Computed values

1. Rb₃TbF₆ in R3: r²SCAN mean atomic volume 21.5 Å^3/atom
2. Ba3PCl3 in Pm-3m: r²SCAN crystal density 3.48 g/cm3, energy relative to the most stable decomposition products 42 meV atom⁻¹, cohesive energy of the solid 4.26 eV per atom
3. LiBaPt in P6̄m2: r²SCAN crystal density 7.32 g/cm3, energy relative to the most stable decomposition products 74 meV atom⁻¹, cohesive energy of the solid 3.66 eV per atom, Fermi-level density of states 0.76 per eV per atom
4. NaCaF₃ in R3c: HSE06 calculated smallest valence-to-conduction band separation at the same k-point 8.96 eV
5. ScSF in Pmmn: r2SCAN+D4 (remark: without LO-TO splitting) highest optical phonon frequency at Γ 402 1/cm
6. dititanium nitride in P3̄m1: r²SCAN crystal density 4.93 g/cm3, energy relative to the most stable decomposition products 31 meV atom⁻¹, cohesive energy of the solid 6.15 eV per atom, Fermi-level density of states 0.75 per eV per atom [measured: Ti2N (P42/mnm): density 4.91 g/cm³ (X-ray density)]
7. ordered LiMg₀.₅Zn₀.₅Pt₂ in P4/mmm: PBEsol lowest principal resistivity ρ_min at 300 K (phonon scattering only) 3.99 μΩ cm, ratio of the largest to the smallest principal resistivity 1.10, ρph(77 K) from Ziman's resistivity formula 0.82 μΩ cm, temperature coefficient of the phonon-limited resistivity at 300 K 0.36 % per K, Drude scattering time τ at 300 K 25.8 fs, ħω_p (PBEsol) 6.79 eV
8. sodium hexafluorophosphate in R3̄: r²SCAN mean atomic volume 11.3 Å^3/atom [measured: NaPF6 (Fm-3m): volume 13.79 Å³/atom (diffraction)]
9. YSn in Cmcm: PBEsol ρ(300 K) for 8 nm × 8 nm wire 22.3 μΩ cm
10. Li2GeSeS2 in Cmc21: r2SCAN+rVV10 with independent particles and HSE06's gap, at 589 nm Δn at 589 nm (for hν < direct Eg) 0.106, refractive index n at 589 nm (below the direct band gap) 2.31
11. ScNi4Ga in F-43m: r²SCAN mean atomic volume 12.5 Å^3/atom
12. CaZn₃Ga₂ in Cmmm: r²SCAN E_form -0.27 eV per atom
13. LuNiGe₃ in Cmmm: r2SCAN, from the Fermi surface ⟨ħω_p⟩ 4.28 eV
14. Hf₃NiH₄ in P4/mmm: r²SCAN crystal density 11.83 g/cm3, energy relative to the most stable decomposition products 39 meV atom⁻¹, cohesive energy of the solid 4.62 eV per atom, Fermi-level density of states 0.53 per eV per atom
15. Fe₃V₃AsSe₃ in R3m: r²SCAN calculated band gap Eg 0.00 eV
16. ZnHfN₂ in P3m1: DD-r2SCANH with spin-orbit coupling calculated band gap Eg 3.49 eV
17. LiRh in P6̄m2: r²SCAN mean atomic volume 13.2 Å^3/atom
18. Zr₆Sb₂Se in P6̄2m: r²SCAN E_form -0.79 eV per atom
19. CsNa₂AsS₄ in I4̄2m: r2SCAN, of the electrons alone, at long wavelengths linear birefringence 0.016, refractive index 1.895
20. indium sulfide bromide in R3m: optB86b-vdW crystal density 4.74 g/cm3, energy relative to the most stable decomposition products -9 meV atom⁻¹
21. Mg₂AlB₆ in P6/mmm: r²SCAN crystal density 2.84 g/cm3, energy relative to the most stable decomposition products 0 meV atom⁻¹, cohesive energy of the solid 5.09 eV per atom, Fermi-level density of states 0.14 per eV per atom
22. RbSb(BF₄)F₃ in P2₁: HSE06 calculated band gap Eg 7.06 eV
23. manganese tribromide in R3: r2SCAN+rVV10 calculated band gap Eg 0.13 eV
24. Ge₂As₂Te in Cc: r2SCAN+D4 mean atomic volume 25.9 Å^3/atom
25. Hf₂In₅C in R3̄m: r2SCAN+rVV10 crystal density 9.15 g/cm3, energy relative to the most stable decomposition products 41 meV atom⁻¹, cohesive energy of the solid 4.67 eV per atom, Fermi-level density of states 0.33 per eV per atom
26. CaLaO(BO₃) in R3: HSE06 calculated band gap Eg 5.59 eV
27. MgAl2HfN4 in R-3m: r²SCAN E_form -1.48 eV per atom
28. Ba2ScSbO6 in Fm-3m: HSE06 calculated smallest valence-to-conduction band separation at the same k-point 5.51 eV, calculated Eg (with SOC) 5.46 eV, crystal density 6.47 g/cm3, energy relative to the most stable decomposition products -101 meV atom⁻¹ [measured: band gap 4.2 eV (powder, diffuse reflectance); Ba2ScSbO6 (tetragonal): density 6.54 g/cm³]
29. ScGaBr₆ in P312: HSE06 calculated band gap Eg 3.32 eV
30. KBaCu2P2 in P-3m1: PBEsol logarithmically averaged phonon energy ħω_log 18.3 meV, λ⟨ω²⟩ 143 meV²
31. Ba₄Pd₃Si₅ in R3: PBEsol crystal density 5.74 g/cm3, Fermi-level density of states 0.45 per eV per atom
32. Cs2NaAsO4 in P21/m: r²SCAN crystal density 4.60 g/cm3, energy relative to the most stable decomposition products -24 meV atom⁻¹, cohesive energy of the solid 3.97 eV per atom